Relaxed structures from a DFT study of Zn on Ge's site in GeSi (F-43m)

They can include metastable forms and reference structures, such as a clean host or a free molecule. Learned potentials proposed many of the starting structures, and made any amorphous part.

A periodic cell (Ge26Si27Zn, charge -2), relaxed in HSE06:
54
Lattice="-8.3202 0 8.3202 0 8.3202 8.3202 -8.3202 8.3202 0" pbc="T T T"
Si -6.94 6.942 4.135
Si -9.715 9.719 4.147
Si -4.161 4.178 4.158
Ge -5.552 5.564 5.547
Ge -8.324 8.322 5.539
Ge -2.767 2.785 5.552
Si -6.927 4.153 6.927
Si -9.707 6.932 6.93
Si -4.139 6.939 6.936
Si -12.49 9.719 6.926
Si -6.931 9.713 6.933
Si -9.704 12.513 6.937
Ge -8.32 5.533 8.322
Ge -11.099 8.319 8.315
Ge -5.539 8.319 8.324
Ge -13.877 11.077 8.347
Ge -8.322 11.1 8.32
Zn -8.314 16.603 8.327
Ge -11.085 13.874 8.361
Si -15.31 9.673 9.649
Si -9.714 4.151 9.715
Si -12.503 6.944 9.702
Si -6.931 6.933 9.71
Si -9.709 9.711 9.71
Si -4.15 9.719 9.715
Si -12.484 12.473 9.693
Si -6.938 12.514 9.701
Si -9.687 15.303 9.682
Ge -11.091 5.565 11.089
Ge -8.316 8.319 11.103
Ge -13.891 8.36 11.071
Ge -16.612 11.076 11.082
Ge -11.099 11.09 11.106
Ge -5.556 11.106 11.086
Ge -13.863 13.85 11.098
Ge -8.363 13.877 11.08
Ge -11.095 16.61 11.094
Si -9.704 6.94 12.504
Si -12.477 9.679 12.482
Si -6.925 9.718 12.493
Si -15.269 12.474 12.476
Si -9.685 12.474 12.488
Si -12.479 15.258 12.482
Ge -11.069 8.357 13.893
Ge -13.855 11.089 13.859
Ge -8.347 11.072 13.883
Ge -11.095 13.847 13.866
Ge -16.599 13.875 13.878
Ge -13.865 16.61 13.868
Si -9.644 9.662 15.318
Si -12.474 12.472 15.274
Si -15.277 15.303 15.276
Ge -11.078 11.072 16.614
Ge -13.877 13.878 16.598

A periodic cell (Ge26Si27Zn, net moment 2 μB), relaxed in HSE06 with forces of up to 0.13 eV/Å left:
54
Lattice="-8.3202 0 8.3202 0 8.3202 8.3202 -8.3202 8.3202 0" pbc="T T T"
Ge -2.785 0.029 2.776
Ge -8.322 5.557 2.774
Si -4.162 4.168 4.151
Si -6.927 6.938 4.16
Si -9.703 9.718 4.165
Ge -5.539 0.03 5.527
Ge -2.77 2.79 5.543
Ge -5.553 5.538 5.546
Ge -8.319 8.318 5.544
Si -6.944 4.142 6.922
Si -9.702 6.932 6.931
Si -4.167 6.943 6.917
Si -12.469 9.717 6.93
Si -6.937 9.714 6.929
Si -9.702 12.498 6.93
Ge -5.559 2.757 8.317
Ge -8.322 5.53 8.313
Ge -13.862 5.558 8.314
Ge -2.772 5.567 8.308
Ge -11.089 8.317 8.314
Ge -5.552 8.319 8.312
Ge -8.32 11.102 8.315
Si -9.71 4.142 9.692
Si -12.473 6.939 9.707
Si -6.94 6.933 9.693
Si -15.235 9.653 9.723
Si -9.705 9.713 9.698
Si -4.168 9.721 9.689
Si -12.483 12.476 9.703
Si -6.937 12.499 9.698
Si -9.72 15.251 9.736
Ge -11.086 5.539 11.082
Ge -5.553 5.545 11.082
Ge -13.849 8.325 11.105
Ge -8.321 8.318 11.082
Ge -16.633 11.078 11.077
Ge -11.092 11.095 11.086
Ge -5.552 11.105 11.082
Si -9.717 6.945 12.468
Si -12.478 9.711 12.474
Si -6.945 9.723 12.465
Si -15.252 12.476 12.472
Si -9.706 12.479 12.475
Si -12.481 15.239 12.474
Ge -8.322 5.567 13.859
Ge -11.106 8.336 13.85
Ge -13.867 11.094 13.861
Ge -8.349 11.079 13.865
Ge -11.091 13.863 13.864
Si -9.712 9.659 15.237
Si -12.478 12.477 15.247
Si -15.22 15.25 15.231
Zn -8.331 8.344 16.62
Ge -11.088 11.078 16.608

A periodic cell (Ge26Si27Zn), relaxed in HSE06:
54
Lattice="-8.3202 0 8.3202 0 8.3202 8.3202 -8.3202 8.3202 0" pbc="T T T"
Ge -2.732 0.03 2.725
Si -6.927 6.943 4.144
Si -9.685 9.713 4.145
Si -4.162 4.162 4.151
Ge -2.786 2.76 5.529
Ge -11.088 5.562 5.546
Ge -5.545 5.558 5.538
Ge -8.313 8.322 5.54
Ge -5.591 0.029 5.579
Si -6.931 4.155 6.922
Si -9.7 6.94 6.933
Si -4.151 6.945 6.919
Si -12.491 9.709 6.949
Si -6.931 9.715 6.924
Si -9.718 12.46 6.914
Zn -8.318 0.065 8.313
Ge -8.321 5.54 8.314
Ge -2.779 5.541 8.307
Ge -11.093 8.321 8.32
Ge -5.546 8.323 8.307
Ge -13.878 11.103 8.343
Ge -8.321 11.1 8.314
Si -9.712 4.154 9.703
Si -12.492 6.945 9.706
Si -6.941 6.942 9.691
Si -15.282 9.674 9.679
Si -9.71 9.714 9.703
Si -4.15 9.714 9.676
Si -12.491 12.475 9.702
Si -6.923 12.464 9.71
Si -9.678 15.176 9.671
Ge -11.098 5.558 11.087
Ge -5.55 5.567 11.083
Ge -8.326 8.322 11.087
Ge -13.876 8.361 11.08
Ge -16.609 11.106 11.078
Ge -11.098 11.104 11.094
Ge -5.538 11.08 11.095
Ge -8.317 13.863 11.092
Si -9.716 6.944 12.48
Si -12.48 9.69 12.472
Si -6.958 9.715 12.482
Si -15.251 12.475 12.465
Si -9.704 12.477 12.482
Si -12.478 15.248 12.476
Ge -8.325 5.54 13.849
Ge -11.088 8.36 13.865
Ge -13.858 11.103 13.856
Ge -8.353 11.101 13.873
Si -12.47 12.477 15.249
Si -9.68 9.669 15.268
Si -15.289 15.176 15.272
Ge -11.08 11.1 16.601
Ge -13.865 13.865 16.637

A periodic cell (Ge26Si27Zn, charge +1, net moment 1 μB), relaxed in DD-RSH-CAM with forces of up to 0.12 eV/Å left:
54
Lattice="-8.3202 0 8.3202 0 8.3202 8.3202 -8.3202 8.3202 0" pbc="T T T"
Ge -2.772 0.053 2.762
Ge -8.305 5.551 2.783
Si -4.162 4.162 4.152
Si -6.922 6.939 4.165
Si -9.693 9.716 4.166
Ge -5.553 0.053 5.54
Ge -2.772 2.785 5.541
Ge -5.552 5.539 5.547
Ge -11.089 5.557 5.545
Ge -8.315 8.321 5.546
Si -6.947 4.143 6.923
Si -9.701 6.937 6.934
Si -4.17 6.946 6.911
Si -12.469 9.715 6.94
Si -6.934 9.715 6.926
Si -9.705 12.482 6.928
Zn -8.329 0.039 8.301
Ge -5.561 2.769 8.315
Ge -8.322 5.537 8.312
Ge -13.853 5.553 8.33
Ge -2.779 5.566 8.293
Ge -11.089 8.321 8.319
Ge -5.553 8.321 8.308
Ge -8.32 11.103 8.314
Si -9.708 4.143 9.689
Si -12.469 6.939 9.711
Si -6.944 6.937 9.69
Si -15.22 9.668 9.741
Si -9.708 9.716 9.699
Si -4.169 9.719 9.679
Si -12.489 12.471 9.705
Si -6.934 12.481 9.7
Si -9.739 15.186 9.758
Ge -8.314 2.771 11.076
Ge -11.087 5.539 11.083
Ge -5.556 5.558 11.077
Ge -13.848 8.329 11.107
Ge -8.326 8.322 11.081
Ge -11.096 11.103 11.088
Ge -5.549 11.1 11.085
Si -9.721 6.945 12.464
Si -12.479 9.706 12.475
Si -6.955 9.721 12.464
Si -15.25 12.472 12.467
Si -9.71 12.475 12.478
Si -12.482 15.236 12.473
Ge -8.337 5.564 13.851
Ge -11.104 8.342 13.85
Ge -13.866 11.102 13.859
Ge -8.351 11.09 13.866
Si -9.722 9.668 15.225
Si -12.472 12.472 15.244
Si -15.2 15.185 15.21
Ge -11.085 11.088 16.609

A periodic cell (Ge26Si27Zn, charge -1, net moment 1 μB), relaxed in DD-RSH-CAM:
54
Lattice="-8.3202 0 8.3202 0 8.3202 8.3202 -8.3202 8.3202 0" pbc="T T T"
Ge -2.762 0.008 2.756
Ge -5.549 2.777 2.771
Si -6.93 6.95 4.135
Si -9.701 9.725 4.146
Si -4.165 4.181 4.154
Ge -2.781 2.778 5.538
Ge -11.093 5.546 5.548
Ge -5.555 5.565 5.545
Ge -8.32 8.324 5.535
Ge -5.565 0.008 5.558
Si -6.932 4.157 6.926
Si -9.707 6.945 6.933
Si -4.144 6.948 6.921
Si -12.494 9.724 6.939
Si -6.933 9.717 6.928
Si -9.715 12.489 6.925
Ge -8.323 5.541 8.318
Zn -16.637 8.324 8.323
Ge -11.104 8.323 8.321
Ge -5.541 8.323 8.314
Ge -13.878 11.099 8.348
Ge -8.323 11.101 8.317
Ge -11.098 13.869 8.329
Si -9.715 4.156 9.708
Si -6.939 6.944 9.702
Si -12.505 6.95 9.711
Si -15.294 9.689 9.669
Si -9.712 9.716 9.708
Si -4.152 9.726 9.694
Si -12.485 12.48 9.701
Si -6.934 12.494 9.706
Si -9.696 15.234 9.686
Ge -5.55 5.55 11.09
Ge -11.094 5.565 11.085
Ge -8.326 8.323 11.1
Ge -13.886 8.374 11.075
Ge -16.612 11.1 11.083
Ge -11.102 11.098 11.102
Ge -8.34 13.872 11.091
Si -9.719 6.948 12.496
Si -12.48 9.689 12.479
Si -6.946 9.726 12.489
Si -15.26 12.48 12.476
Si -9.699 12.48 12.483
Si -12.481 15.256 12.48
Ge -11.079 8.371 13.882
Ge -13.858 11.097 13.857
Ge -8.355 11.094 13.879
Ge -16.63 13.868 13.861
Si -9.666 9.678 15.292
Si -12.477 12.48 15.26
Si -15.275 15.234 15.263
Ge -11.082 11.094 16.606
Ge -13.869 13.872 16.621

A periodic cell (Ge26Si27Zn, charge -2), relaxed in DD-RSH-CAM:
54
Lattice="-8.3202 0 8.3202 0 8.3202 8.3202 -8.3202 8.3202 0" pbc="T T T"
Si -6.939 6.943 4.134
Si -9.715 9.72 4.149
Si -4.161 4.179 4.158
Ge -5.552 5.565 5.546
Ge -8.324 8.321 5.538
Ge -2.767 2.787 5.552
Si -6.926 4.153 6.925
Si -9.706 6.932 6.931
Si -4.138 6.94 6.936
Si -12.489 9.72 6.926
Si -6.931 9.712 6.932
Si -9.703 12.513 6.938
Ge -8.32 5.531 8.322
Ge -11.1 8.319 8.316
Ge -5.538 8.318 8.324
Ge -13.876 11.078 8.346
Ge -8.321 11.099 8.32
Zn -8.313 16.596 8.328
Ge -11.087 13.871 8.361
Si -9.715 4.152 9.716
Si -12.504 6.944 9.703
Si -6.931 6.933 9.71
Si -15.305 9.681 9.654
Si -9.708 9.711 9.71
Si -4.151 9.72 9.715
Si -12.484 12.472 9.694
Si -6.939 12.515 9.7
Si -9.699 15.296 9.693
Ge -11.092 5.566 11.089
Ge -8.317 8.318 11.104
Ge -13.89 8.362 11.071
Ge -16.613 11.077 11.084
Ge -11.099 11.089 11.107
Ge -5.556 11.107 11.086
Ge -13.864 13.849 11.097
Ge -8.363 13.875 11.082
Ge -11.099 16.613 11.098
Si -9.704 6.94 12.505
Si -12.477 9.68 12.482
Si -6.925 9.719 12.492
Si -15.268 12.473 12.476
Si -9.685 12.473 12.489
Si -12.479 15.255 12.482
Ge -11.069 8.359 13.893
Ge -13.855 11.088 13.859
Ge -8.346 11.072 13.882
Ge -11.094 13.846 13.867
Ge -16.599 13.873 13.876
Ge -13.861 16.613 13.863
Si -9.648 9.668 15.314
Si -12.473 12.471 15.273
Si -15.266 15.296 15.264
Ge -11.079 11.073 16.615
Ge -13.875 13.875 16.598

A periodic cell (Ge26Si27Zn, net moment 2 μB), relaxed in DD-RSH-CAM with forces of up to 0.14 eV/Å left:
54
Lattice="-8.3202 0 8.3202 0 8.3202 8.3202 -8.3202 8.3202 0" pbc="T T T"
Ge -2.789 0.029 2.779
Ge -8.323 5.556 2.775
Si -4.162 4.168 4.151
Si -6.927 6.938 4.159
Si -9.704 9.719 4.165
Ge -5.536 0.029 5.524
Ge -2.769 2.792 5.544
Ge -5.553 5.538 5.546
Ge -8.319 8.318 5.543
Si -6.943 4.142 6.921
Si -9.702 6.933 6.931
Si -4.167 6.943 6.916
Si -12.468 9.718 6.929
Si -6.938 9.714 6.929
Si -9.701 12.499 6.93
Ge -5.557 2.759 8.316
Ge -8.322 5.529 8.313
Ge -13.86 5.557 8.312
Ge -2.775 5.566 8.309
Ge -11.09 8.317 8.314
Ge -5.551 8.319 8.312
Ge -8.32 11.103 8.315
Si -9.711 4.141 9.693
Si -12.474 6.938 9.707
Si -6.941 6.933 9.692
Si -15.231 9.662 9.726
Si -9.705 9.713 9.697
Si -4.168 9.722 9.69
Si -12.484 12.475 9.703
Si -6.937 12.5 9.697
Si -9.73 15.246 9.743
Ge -11.086 5.539 11.082
Ge -5.554 5.544 11.081
Ge -13.849 8.327 11.105
Ge -8.321 8.318 11.083
Ge -16.633 11.079 11.078
Ge -11.091 11.095 11.086
Ge -5.553 11.107 11.081
Si -9.717 6.944 12.469
Si -12.478 9.712 12.474
Si -6.944 9.724 12.465
Si -15.253 12.475 12.471
Si -9.705 12.478 12.475
Si -12.481 15.237 12.474
Ge -8.321 5.566 13.857
Ge -11.105 8.337 13.851
Ge -13.868 11.094 13.862
Ge -8.349 11.079 13.865
Ge -11.09 13.863 13.864
Si -9.714 9.664 15.236
Si -12.477 12.476 15.247
Si -15.212 15.246 15.221
Zn -8.328 8.335 16.622
Ge -11.089 11.078 16.608

A periodic cell (Ge26Si27Zn), relaxed in DD-RSH-CAM:
54
Lattice="-8.3202 0 8.3202 0 8.3202 8.3202 -8.3202 8.3202 0" pbc="T T T"
Ge -2.737 0.032 2.73
Ge -8.319 5.543 2.777
Si -6.926 6.945 4.144
Si -9.687 9.714 4.147
Si -4.162 4.164 4.152
Ge -2.784 2.765 5.531
Ge -11.088 5.563 5.546
Ge -5.546 5.557 5.539
Ge -8.314 8.322 5.54
Ge -5.586 0.03 5.574
Si -6.931 4.152 6.922
Si -9.699 6.941 6.934
Si -4.152 6.946 6.918
Si -12.489 9.711 6.947
Si -6.932 9.715 6.925
Si -9.717 12.466 6.916
Zn -8.318 0.041 8.313
Ge -13.86 5.544 8.316
Ge -8.321 5.539 8.313
Ge -2.784 5.541 8.309
Ge -11.094 8.321 8.32
Ge -5.547 8.324 8.307
Ge -13.877 11.101 8.344
Ge -8.321 11.103 8.314
Si -9.711 4.151 9.703
Si -12.492 6.946 9.708
Si -6.942 6.942 9.691
Si -15.28 9.676 9.68
Si -9.71 9.714 9.702
Si -4.153 9.715 9.677
Si -12.493 12.473 9.703
Si -6.925 12.47 9.708
Si -9.697 15.17 9.689
Ge -11.096 5.557 11.087
Ge -5.55 5.569 11.082
Ge -8.326 8.323 11.087
Ge -13.876 8.364 11.079
Ge -16.608 11.104 11.078
Ge -11.099 11.104 11.095
Ge -5.54 11.084 11.093
Si -9.717 6.945 12.48
Si -12.48 9.689 12.472
Si -6.956 9.716 12.48
Si -15.25 12.474 12.462
Si -9.705 12.475 12.485
Si -12.478 15.253 12.475
Ge -8.323 5.539 13.845
Ge -11.087 8.363 13.866
Ge -13.857 11.103 13.856
Ge -8.354 11.099 13.873
Si -12.468 12.476 15.249
Si -9.681 9.671 15.268
Si -15.27 15.17 15.254
Ge -11.08 11.098 16.601

A periodic cell (Ge26Si27Zn, charge +1, atomic moments summing to 0.5 μB), relaxed in r2SCAN with forces of up to 0.12 eV/Å left:
54
Lattice="-8.3202 0 8.3202 0 8.3202 8.3202 -8.3202 8.3202 0" pbc="T T T"
Ge -2.765 0.037 2.756
Ge -5.546 2.778 2.767
Ge -8.312 5.561 2.774
Si -4.16 4.159 4.153
Si -6.925 6.937 4.163
Si -9.697 9.71 4.161
Ge -5.561 0.037 5.546
Ge -2.772 2.784 5.541
Ge -5.549 5.541 5.546
Ge -11.091 5.559 5.544
Ge -8.318 8.323 5.544
Si -6.946 4.141 6.925
Si -9.704 6.937 6.933
Si -4.166 6.941 6.917
Si -12.475 9.708 6.935
Si -6.937 9.714 6.927
Si -9.706 12.485 6.927
Zn -8.333 0.061 8.3
Ge -5.564 2.762 8.319
Ge -8.322 5.542 8.312
Ge -13.862 5.562 8.322
Ge -2.771 5.573 8.305
Ge -11.094 8.323 8.319
Ge -5.552 8.325 8.306
Ge -8.32 11.11 8.315
Si -9.704 4.138 9.689
Si -12.472 6.935 9.71
Si -6.944 6.94 9.689
Si -15.239 9.647 9.72
Si -9.707 9.714 9.696
Si -4.165 9.71 9.684
Si -12.491 12.47 9.703
Si -6.93 12.482 9.702
Si -9.71 15.216 9.728
Ge -11.086 5.538 11.082
Ge -5.557 5.562 11.076
Ge -13.854 8.333 11.101
Ge -8.328 8.325 11.081
Ge -16.628 11.083 11.073
Ge -11.094 11.104 11.087
Si -9.717 6.94 12.466
Si -12.478 9.703 12.475
Si -6.951 9.712 12.468
Si -15.251 12.472 12.466
Si -9.706 12.475 12.48
Si -12.482 15.238 12.472
Ge -8.327 5.571 13.859
Ge -11.101 8.343 13.853
Ge -13.867 11.104 13.861
Ge -8.35 11.086 13.868
Si -9.708 9.653 15.239
Si -12.47 12.471 15.247
Si -15.231 15.216 15.24
Ge -11.084 11.082 16.609
